First-principles data

HgSe (I-43m)
functional: LDA
electronic DOS in a window of about ±0.2 eV centered on the Fermi energy: 0.127 states/eV per atom

TaSe2 (P-6m2), +3% biaxial strain in the (0001) plane
functional: r2SCAN+D3(BJ)
length of lattice vector a: 3.555 Å
lattice parameter c: 25.39 Å
mass per unit volume: 8.102 g/cm³
average nearest-neighbour interatomic distance: 2.619 Å
minimum first-shell coordination distance d_min of Se: 2.617 Å
maximum first-shell bond length around selenium: 2.622 Å
measured: unstrained TaSe2 (4Ha, P-6m2): a = 3.43 Å, density 8.665 g/cm³

LuClAt2 (R3m)
functional: rev-vdW-DF2
effective mass of electrons: 0.29 m_e

PbMgSe2 (Amm2)
functional: r2SCAN+rVV10
remark: doubtful
effective mass of electrons: 0.16 m_e

wurtzite ZnTe (P63mc)
functional: HSE06
volume per atom: 29.0 A^3/atom
measured: volume 27.59 Å³/atom (diffraction)

C₁₀H₉NO₂ (P2₁, monoclinic), under 2 GPa
functional: PET-OMAD-S+D3(BJ) (machine-learned potential)
volume per atom: 8.2 A^3/atom
measured: C10H9NO2 (P21) at ambient pressure: volume 9.85 Å³/atom (294 K, diffraction)

B₄Al₃NAs₆ (R3m, rhombohedral)
functional: r2SCAN
volume per atom: 16.5 A^3/atom

ordered Mg₀.₅Hg₀.₅S (Pmc2₁, orthorhombic)
functional: DD-RSH-CAM
calculated bandgap: 2.62 eV

RbSeO2F (P21/m), +1.6% biaxial strain in the (001) plane
functional: HSE06
calculated bandgap: 5.24 eV

Al2Ga2PAs3 (F-43m)
functional: PET-OMAD-S (machine-learned potential)
K_0: 69 GPa

Ti₂SbBi (R3̄m, rhombohedral)
functional: optB88-vdW
calculated bandgap: 0.00 eV

Tl₂PbBr₄ (C2/m, monoclinic)
functional: HSE06
calculated bandgap: 2.98 eV

Rb2GeH5F (I4mm)
functional: PET-MAD-S 1.6 (machine-learned potential)
lowest optical-branch frequency at the BZ center (negative for an imaginary mode): 63.97 1/cm

fluorite-type PtSn2 (Fm-3m), -0.75% biaxial strain in the (111) plane
functional: HSE06
calculated bandgap: 0.00 eV

Ba₄Hf₃O₁₀ (I4/mmm, tetragonal)
functional: r2SCAN
formation energy: -3.65 eV per atom

HgGeH₆ (Fm3̄m, cubic)
functional: r2SCAN+D3(BJ)
electronic DOS in a window of about ±0.2 eV centered on the Fermi energy: 0.120 states/eV per atom

Hf2MnOs3 (R-3m)
functional: PBEsol
electronic DOS in a window of about ±0.2 eV centered on the Fermi energy: 0.895 states/eV per atom
spin polarization ratio near the Fermi energy: -6.81 %
maximum atom-resolved spin moment: 2.130 Bohr magnetons

Sc₄InAl₂N₇ (R3̄m, rhombohedral)
functional: MS-PBEl
direction-averaged hole mass m_h (harmonic mean): 0.630 m_e

Hf₃Ge₂ (P4/mbm, tetragonal), applied [001]–[110] shear of +4.5%
functional: PET-OMAD-S (machine-learned potential)
strain energy: 10.66 meV atom⁻¹
τ_shear: 4.175 GPa

Si₅CSn₄ (R3m, rhombohedral), under 6 GPa
functional: GFN1-xTB (tight binding)
volume per atom: 21.4 A^3/atom

Pd₂PtC₂ (C2, monoclinic), (010) biaxial strain, ε = -4.5%
functional: r2SCAN
maximum first-shell bond length around palladium: 2.306 Å
(010) out-of-plane strain: 6.866 %

NiAuSn₆ (R3̄, rhombohedral)
functional: PBEsol
K_0: 71 GPa

ZnPb₂SnTe₄ (P2/m, monoclinic)
functional: HSE06
remark: doubtful: it includes the strain energy of another functional's geometry
formation energy: -0.34 eV per atom

CrPO₄ (Cmcm, orthorhombic), under 15 GPa
functional: r2SCAN
remark: doubtful: two programs disagree under PBEsol
calculated bandgap: 1.92 eV